CsCu6P2 [P4/mmm] was studied in r²SCAN, where its calculated electronic band gap equals 0.00 eV. Within r2SCAN+U, aluminium orthovanadate [P-1] is found to have a modulus of elasticity in shear of 60 GPa and a Young's modulus of 155 GPa. Fr5SbTe4 [Cm] was studied in r2SCAN+D4, where its net spin moment equals 0.00 μB/atom. Within HSE06, silver gallate [Pna2_1] is found to have a calculated Eg^dir of 1.90 eV, a calculated E_gap with SO coupling of 1.78 eV, a density ρ of 6.30 g cm⁻³ and an energy above the convex hull of competing phases of 43 meV atom⁻¹. As measured, it has a band gap of 2.18 eV (β, cristobalite structure) and a band gap of 2.2 eV (powder). RuTiAgO6 [Cmmm] was studied in r²SCAN, where its calculated electronic band gap equals 0.00 eV. barium fluorotitanate [R-3m] was studied in r²SCAN, where its V/N equals 14.3 Å3/atom. BiSbO3 [P4/nmm] was studied in r2SCAN+D4, where its formation energy equals -1.29 eV per atom. Within r²SCAN, the Hf7Y2N10(51-1) surface [C2/m] is found to have a vacuum work function of 2.28 eV.